{"compound": "W3S4Se2", "space_group": "Cm", "system": "sheet, 2 layers", "method": "RPBE", "remark": "doubtful", "valence band maximum below the vacuum level [eV]": 5.58}
{"compound": "alpha-SnS", "space_group": "Pnma", "system": "(010) slab, 10.1 Å slab", "method": "LDA", "remark": "doubtful", "valence band maximum below the vacuum level [eV]": 5.10, "observed": "SnS (Pnma): ionisation energy 4.71 eV (single crystal, 300 K, XPS)"}
{"compound": "w-BN", "space_group": "P63mc", "system": "(10-10) surface, 8.8 Å film", "method": "vdW-DF2", "valence band maximum below the vacuum level [eV]": 6.70}
{"compound": "AlGaP2", "space_group": "Pmc21", "system": "(010) slab, 13.3 Å slab", "method": "r2SCAN", "valence band maximum below the vacuum level [eV]": 5.64}
{"compound": "ZnHgSeTe", "space_group": "P3m1", "system": "(11-20) slab, 12.9 Å slab", "method": "SCAN", "valence band maximum below the vacuum level [eV]": 5.49}
{"compound": "Ga2TeSe", "space_group": "P-3m1", "system": "2D form, layer count 1", "method": "optB86b-vdW", "remark": "doubtful", "valence band maximum below the vacuum level [eV]": 5.21}
{"compound": "α-cristobalite SiO2", "system": "(100) slab, 5.0 Å slab", "method": "PBE", "valence band maximum below the vacuum level [eV]": 8.60, "observed": "SiO2 (amorphous): ionisation energy 9.4 eV"}
{"compound": "MoSeTe", "space_group": "P3m1", "system": "2D form, 3-layer", "method": "rev-vdW-DF2", "remark": "doubtful", "valence band maximum below the vacuum level [eV]": 5.14}
{"compound": "SrF2", "system": "(110)-oriented film, thickness: approx. 8 Å", "method": "r²SCAN+SOC", "valence band maximum below the vacuum level [eV]": 6.97}
{"compound": "zinc-blende InN", "system": "(110) slab, 3.6 Å slab", "method": "PBE+D3(BJ)", "valence band maximum below the vacuum level [eV]": 5.44}
{"compound": "In2AlP2As", "space_group": "Cm", "system": "(010) surface, 8.2 Å film", "method": "PBE0@PBE", "valence band maximum below the vacuum level [eV]": 6.04}
{"compound": "Bi2Sb2Se3Te3", "space_group": "Pm", "system": "2D form, layer count 1", "method": "HSEsol", "remark": "doubtful", "valence band maximum below the vacuum level [eV]": 6.06}
{"compound": "SnBeS2", "space_group": "Cm", "system": "sheet, 3 layers", "method": "PBE+D3", "remark": "doubtful", "valence band maximum below the vacuum level [eV]": 5.91}
{"compound": "HgCdBeSe3", "space_group": "P3m1", "system": "(11-20) slab, 4.1 Å slab", "method": "r2SCAN", "valence band maximum below the vacuum level [eV]": 6.18}
{"compound": "In4TeSeS2", "system": "neutral tellurium on the sulfur site (site 1 of 2) in a sheet, 32-atom supercell", "method": "PBE+D3(BJ)", "remark": "doubtful", "valence band maximum below the vacuum level [eV]": 5.74}
{"compound": "H2P2ZrO6", "space_group": "P-3m1", "system": "2D form, 2-layer", "method": "PBE+D3(BJ)", "valence band maximum below the vacuum level [eV]": 6.54}
{"compound": "GeBi2Te4", "space_group": "R-3m", "system": "2D form, layer count 1", "method": "HSE06", "valence band maximum below the vacuum level [eV]": 5.52}
{"compound": "Al4GaSb5", "space_group": "Imm2", "system": "(010) slab, 10.9 Å slab", "method": "AM05", "valence band maximum below the vacuum level [eV]": 4.58}
{"compound": "zinc-blende SiGe", "system": "(110) slab, H-terminated 15.7 Å slab", "method": "PBEsol", "valence band maximum below the vacuum level [eV]": 4.39}
{"compound": "Mo4S6TeSe", "system": "2D form", "method": "HSE06@PBE", "remark": "doubtful", "valence band maximum below the vacuum level [eV]": 6.10}
{"compound": "B2NP", "space_group": "P3m1", "system": "(11-20) slab, 8.7 Å slab", "method": "WC", "valence band maximum below the vacuum level [eV]": 4.74}
{"compound": "GaS", "space_group": "P-6m2", "system": "2D form, 2-layer", "method": "HSE06@PBE", "valence band maximum below the vacuum level [eV]": 6.46, "observed": "GaS (P63/mmc): ionisation energy 6.5 eV"}
{"compound": "LuAgSe2", "space_group": "P212121", "system": "(001) surface, 20.1 Å film", "method": "PBEsol", "valence band maximum below the vacuum level [eV]": 5.76}
{"compound": "chalcopyrite-type SnZnSb2", "system": "(110) slab, 8.9 Å slab", "method": "r2SCAN", "valence band maximum below the vacuum level [eV]": 4.68}
{"compound": "AlInGaPSb2", "space_group": "C2221", "system": "(110) surface, 5.7 Å film", "method": "PBE0@PBE", "valence band maximum below the vacuum level [eV]": 5.11}
{"compound": "SnGeSb4Se8", "space_group": "C2/m", "system": "2D form, layer count 1", "method": "LDA", "valence band maximum below the vacuum level [eV]": 5.58}
{"compound": "3R-MoS2", "system": "2D form, 2-layer", "method": "LDA", "remark": "doubtful", "valence band maximum below the vacuum level [eV]": 5.56, "observed": "MoS2 (2H monolayer, P63/mmc): ionisation energy 6.02 eV (monolayer, UPS)"}
{"compound": "SrBaNF", "space_group": "R3m", "system": "(11-20) slab, 7.7 Å slab", "method": "PBE", "valence band maximum below the vacuum level [eV]": 1.98}
{"compound": "HgTe", "space_group": "F-43m", "system": "(110) surface, 9.2 Å film", "method": "MS2", "valence band maximum below the vacuum level [eV]": 5.01, "observed": "HgTe (F-43m): ionisation energy 5.5 eV (photoelectric threshold)"}
{"compound": "Mg3Hg2S4Se", "space_group": "R3m", "system": "(11-20) slab, 6.2 Å slab", "method": "RPBE", "valence band maximum below the vacuum level [eV]": 5.44}
{"compound": "Al2PAs", "space_group": "R3m", "system": "(11-20) surface, 7.9 Å film", "method": "PBEsol", "valence band maximum below the vacuum level [eV]": 5.57}
{"compound": "GaInSSe", "space_group": "P3m1", "system": "2D form, 3-layer", "method": "HSE06@PBE", "remark": "doubtful", "valence band maximum below the vacuum level [eV]": 5.82}